## (001) wolframite-type NbInO4 surface, film 5.1 angstroms in thickness
optB86b-vdW results
calculated band gap: 2.68 eV

## Pt5Pd7 in Cm, neutral Pt vacancy (site 1 of 5), 36-atom cell
HSEsol results
density of states within about 0.4 eV of the Fermi level: 1.159 states/eV per atom

## Zr2Ge, (100) film, thickness of about 8 Å, with substitution of the outermost Ge by Si
DFT (PBEsol) results
mean distance to the nearest neighbour: 2.754 Å
height between the outermost atoms: 6.374 Å
distance from a replaced site to the nearest atom of the rest of the film: 2.725 Å

## GaRuSr in P4/nmm, No. 129
DFT (PBEsol) results
density of states within about 0.2 eV of the Fermi level: 0.696 states/eV per atom
shear modulus (Hill average): 23.16 GPa
Young's modulus (Hill average): 59.09 GPa
elastic constant C11: 110.5 GPa
elastic constant C12: 57.04 GPa
elastic constant C13: 20.76 GPa

## Sn3Nb2S7Se3 in Cm, No. 8, sheet, thickness of 2 layers
DFT (LDA) results
remark: doubtful: the gap is so narrow that the bands may be crossed or inverted
calculated band gap: 0.06 eV

## SnV7 in I4/mmm, No. 139
DFT (r2SCAN) results
lattice constant a: 4.302 Å
lattice constant c: 12.29 Å
density: 6.940 g/cm³
mean distance to the nearest neighbour: 2.590 Å
shortest distance between two atoms: 2.540 Å

## Ca2LaTaN4 in Pmn21
hybrid DFT (HSE06) results
calculated widest gap near the Fermi level: 3.193 eV
calculated gap between filled and empty levels: 3.193 eV

## (001) Cu2NiTi surface in P4/nmm, No. 129, film 10.4 angstroms in thickness
EAM (force field) results
surface energy: 1.57 J/m²

## (001) Zn2Ca3Si4 surface in C2/m, No. 12, film 16.2 angstroms in thickness
HISS results
density of states within about 0.2 eV of the Fermi level: 0.297 states/eV per atom

## BiCu6SbTe8 in Amm2, No. 38
DFT (PBEsol) results
density: 6.549 g/cm³
mean distance to the nearest neighbour: 2.574 Å
lattice constant c: 12.02 Å
mean distance from Bi to its 4 nearest neighbours: 2.930 Å
mean distance from Sb to its 4 nearest neighbours: 2.850 Å

## (10-10) SnIn5 surface in R32, No. 155, film 9.9 angstroms in thickness
hybrid DFT (HSE06) results
remark: doubtful
work function: 3.98 eV

## TiSn2O4 in P4_2/mbc, No. 135
r2SCAN+rVV10 results
calculated widest gap near the Fermi level: 1.313 eV
calculated gap between filled and empty levels: 1.313 eV
expt.: optical gap 1.5 eV (roughly, the onset of the photovoltage, at an unstated temperature, by surface photovoltage spectroscopy, on a powder)

## NiBa3N2O in P4/mmm, No. 123
DFT (r2SCAN) results
lattice constant a: 4.051 Å
lattice constant c: 9.146 Å

## SnTiS3Se in Cm, No. 8
HSE06+D3(BJ) results
remark: doubtful: it includes the strain energy of another functional's geometry
energy of formation: -0.95 eV per atom

## PtLaMgGe2 in I-4m2, No. 119, Au at the Pt position (AuPt), 1/5 substitution
PET-OMat-S (machine-learned potential) results
substitution energy: 0.76 eV

## MoW3S2Se6 in Cm, No. 8, Ta at the W position (TaW) (next to 6 Se), 1/6 substitution
PET-OMat-S+D3(BJ) (machine-learned potential) results
substitution energy: -0.74 eV

## UO2F2 in R-3m
rVV10+SOC results
volume: 15.6 Å³ per atom
expt.: volume 16.03 Å³/atom (diffraction)

## MgCsBr3 in P6_3/mmc, No. 194, neutral Br self-interstitial (Br_i), 30-site supercell, all Δμ = 0 relative to the elemental phases
DFT (PBEsol) results
defect formation energy: 1.18 eV

## SnHf2S6, neutral S vacancy (VS) in a sheet, periodic cell with 36 atoms
HISS results
calculated widest gap near the Fermi level: 1.720 eV
calculated gap between filled and empty levels: 1.720 eV

## PtHf2S6 in P-3m1, No. 164, I at the S position (IS) (site 3 of 3), 1/24 substitution
r2SCAN+rVV10 results
remark: doubtful
net spin moment of the cell: 0.128 μB
largest spin moment on one atom: 0.023 μB

## Cr in Pm-3n
DFT (r2SCAN) results
volume: 11.5 Å³ per atom
expt.: Cr (Im-3m): volume 11.99 Å³/atom (diffraction)

## BiY2O2 in I4/mmm, No. 139, Pd at the Bi position (PdBi), 1/5 substitution
r2SCAN+SOC results
remark: doubtful: it includes the strain energy of another functional's geometry
substitution energy: 1.05 eV

## SnGe2 in Imma, (110) surface, 6.0 Å film, hydrogen-capped
DFT (r2SCAN) results
electron affinity: 2.99 eV

## Al3Ga3InAs7 in Cm, No. 8, neutral antisite Al on the Ga sublattice (AlGa) (site 3 of 3), periodic cell with 42 atoms
LAK results
calculated widest gap near the Fermi level: 1.193 eV
calculated gap between filled and empty levels: 1.193 eV

## (100) Al3PAs2 surface in C2, No. 5, film 11.9 angstroms in thickness
MACE-MPA-0 (machine-learned potential) results
surface energy: 0.74 J/m²

## InGaAl4As6 in P3m1, neutral Al vacancy (site 4 of 4), 48-atom cell
DFT (PBEsol) results
remark: doubtful: the moment doesn't fit the electron count, so bands are partly filled on this k-mesh
net spin moment of the cell: 0.783 μB
largest spin moment on one atom: 0.118 μB

## Al5W in C2/c, No. 15
SG4 results
density of states within about 0.4 eV of the Fermi level: 0.266 states/eV per atom

## Sn2GeCl8 in P21/c
BEEF-vdW results
remark: doubtful: it includes the strain energy of another functional's geometry
energy of mixing from Sn3Cl8 and Ge3Cl8 in the P21/c structure: 26.54 meV/atom

## Pd2Si in P31m, No. 157, Ge at the Pd position (GePd) (4-fold site), 1/18 substitution
r2SCAN+SOC results
substitution energy: 3.15 eV

## K2MnCl4Br2 in I4/mmm, (101) surface, 22.6 Å film
hybrid DFT (HSE06) results
mean distance to the nearest neighbour: 2.551 Å
distance between the film's outermost nuclei: 20.97 Å
shortest distance between two atoms: 2.270 Å

## (110) HgCsBrI2 surface in P2_1/m, No. 11, film 10.2 angstroms in thickness
TASK results
electron affinity: 3.43 eV

## AuAsTe in Pnma, No. 62
DFT (r2SCAN) results
lattice constant a: 12.91 Å
lattice constant b: 4.516 Å
lattice constant c: 5.777 Å